DFT results

rock-salt niobium monocarbide (space group Fm-3m) / MACE-MPA-0 (machine-learned potential) / V/N 11.4 Å³/atom; vs experiment: volume 11.16 Å³/atom (diffraction)